DFT results

CoAl (R-3m) | GGA-PBE | cell volume per atom 11.7 Å³ per atom
cubic GaSb, -1% uniaxial strain along [001] | PET-MAD-S 1.6 (machine-learned potential) | E(ε) − E(0) 0.376 meV per atom | uniaxial stress (tension positive) -0.459 GPa
δ′-NbN, -2% biaxial strain in the (0001) plane | PET-MAD-S 1.6 (machine-learned potential) | E(ε) − E(0) 17.66 meV per atom | ⟨σ_∥⟩ (tension positive) -14.17 GPa
RuSc (#221), on the lattice of TiRu | GGA-PBEsol | electron-phonon coupling constant λ 0.341 | electronic mean free path at T = 300 K 13.71 nm
InCuAu (#216) | GGA-PBE | density of states within about 0.2 eV of the Fermi energy 0.394 states/eV per atom | avg. Fermi velocity v_F 10.97 10⁵ m/s
Li2ZrN2 (P-3m1), -1% uniaxial strain along [11-20] | GGA-PBEsol | mean transverse normal strain 0.208 %
Li3Ba (#225) | r²SCAN | density of states within about 0.4 eV of the Fermi energy 0.853 states/eV per atom
AgCd (#221) | GGA-PBEsol | density of states within about 0.2 eV of the Fermi energy 0.250 states/eV per atom | direction-averaged ω_p 9.231 eV | mean ρ_0 × λ over crystal directions 8.882 10⁻¹⁶ Ω m²
NaCl-type ScS, at 5 GPa | GGA-PBEsol | unit-cell parameter a 5.074 Å | crystallographic density D_x 3.915 g/cm³ | mean NN distance 2.537 Å | minimum first-shell distance around S 2.537 Å | distance from S to its farthest first-shell neighbor 2.537 Å | volume change -4.053 % [measured: ScS (NaCl type, Fm-3m) at ambient pressure: a = 5.165 Å, density = 3.66 g/cm³ (298 K)]
rock salt SrS, +1% uniaxial strain along [001] | LAK (remark: doubtful) | electron band mass 0.44 m_0
alpha-Sn (Fd-3m), +0.5% biaxial strain in the (001) plane | GGA-PBEsol (remark: without LO-TO splitting) | top zone-centre optical mode 182 1/cm [measured: Sn (alpha (diamond cubic), Fd-3m): highest zone-centre phonon = 196.7 cm⁻¹ (film, 300 K, Raman mapping)]
Ca2PI (#166), -1.6% biaxial strain in the (11-20) plane | mBJ (remark: doubtful) | electron band mass 0.49 m_0
BeH2 (#152) | PET-OMAD-S (machine-learned potential) | polycrystalline shear modulus in the Voigt-Reuss-Hill approximation 24.21 GPa | Young's modulus E in the Hill approximation 56.80 GPa | single-crystal elastic constant C11 48.39 GPa | single-crystal elastic constant C12 18.52 GPa | single-crystal elastic constant C13 11.78 GPa | single-crystal elastic constant C33 84.32 GPa
PbFI (#129) | PET-OMAD-S (machine-learned potential) (remark: without LO-TO splitting) | top zone-centre optical mode 253 1/cm
tetragonal TiPbO3 | PET-OMAD-S (machine-learned potential) | polycrystalline shear modulus in the Voigt-Reuss-Hill approximation 42.80 GPa | Young's modulus E in the Hill approximation 108.0 GPa | single-crystal elastic constant C11 228.7 GPa | single-crystal elastic constant C12 99.98 GPa | single-crystal elastic constant C13 71.36 GPa | single-crystal elastic constant C33 48.49 GPa [measured: Young's modulus = 81 GPa (298 K), C11 = 235 GPa (single crystal, Brillouin scattering), C12 = 101 GPa (Brillouin scattering), C13 = 70 GPa (tetragonal), C33 = 60 GPa (single crystal, Brillouin scattering)]
B6O (R-3m) | HSE06@PBE | computed VBM–CBM gap 2.83 eV
wurtzite AlN (#186), +3% uniaxial strain along [1-100] | HSE06@PBE | computed VBM–CBM gap 5.28 eV [measured: unstrained AlN (wurtzite, P63mc): band gap = 6.1 eV (0 K)]
hcp Ti, -0.8% biaxial strain in the (0001) plane | GFN1-xTB (tight binding) | cell volume per atom 18.1 Å³ per atom [measured: unstrained Ti (P63/mmc): volume = 17.66 Å³/atom (diffraction)]
Sc3MgB8 (#191) | PET-OMAD-S (machine-learned potential) | polycrystalline shear modulus in the Voigt-Reuss-Hill approximation 168.7 GPa | Young's modulus E in the Hill approximation 379.3 GPa | single-crystal elastic constant C11 458.6 GPa | single-crystal elastic constant C12 54.14 GPa | single-crystal elastic constant C13 44.37 GPa | single-crystal elastic constant C33 330.7 GPa
VNb3N4 (#187) | r²SCAN | cell volume per atom 10.2 Å³ per atom
NbW3 (#221) | r²SCAN | density of states within about 0.2 eV of the Fermi energy 1.396 states/eV per atom | avg. Fermi velocity v_F 3.514 10⁵ m/s
AlB2-type TaB2 (#191) | GGA-PBEsol | density of states within about 0.2 eV of the Fermi energy 0.322 states/eV per atom | avg. Fermi velocity v_F 8.922 10⁵ m/s | direction-averaged ω_p 9.251 eV | free-carrier plasma energy in the ab plane 9.113 eV | intraband plasma frequency ω_p (E ∥ c) 9.521 eV | mean ρ_0 × λ over crystal directions 5.656 10⁻¹⁶ Ω m²
zinc blende CdTe (#216), +1.5% biaxial strain in the (001) plane | r²SCAN | E(ε) − E(0) 1.687 meV per atom | ⟨σ_∥⟩ (tension positive) 0.564 GPa
GaSc2YN4 (#65) | GGA-PBEsol | lowest zone-center optical phonon frequency (negative if imaginary) 59.21 1/cm